Computed values

compound, symmetry, functional, computed band gap [eV], lab value
Cu1 F6 Sn1, #2, HSE06 hybrid DFT, 4.5, -
Ca1 Hg1 O2, #166, DD-r²SCANH with spin-orbit coupling, 4.8, -
Ba1 Cu1 La1 S3, #63, HSE06 hybrid DFT, 2.2, -
Mo1 O6 Pb2 Ta1, #12, r²SCAN+U, 1.6, -
Ca1 N4 Sr1 Zn4, #164, HSE06 hybrid DFT, 1.8, -
Na3Li2Ni3N3, P-62m, r2SCAN meta-GGA, 0.0, -
PaO2Cl, P-3m1, DD-r²SCANH with spin-orbit coupling, 4.1, -
I6 K2 Th1, #162, r²SCAN+rVV10, 3.6, -
La1 N3 W1, #12, HSE06 hybrid DFT, 2.9, La1 N3 W1 (R3c): band gap = 1.2 eV (powder)
As3 O8 Tl1, #147, r²SCANh, 3.6, -
Ac1 Bi1 O6 Ra2, #225, HSE06 hybrid DFT, 3.4, -
F6 Si1 Sr1, #225, HSE06 hybrid DFT, 9.3, -
LiCuNbO4, C2/c, r2SCAN meta-GGA, 1.5, -
Hf3 Pt4 Sb4, #121, HSE06 hybrid DFT, 1.3, -
Sr2GeP4, Fdd2, DD-r²SCANH with spin-orbit coupling, 0.3, -
Ag1 I6 Rb2 Sb1, #147, HSE06 hybrid DFT, 2.8, -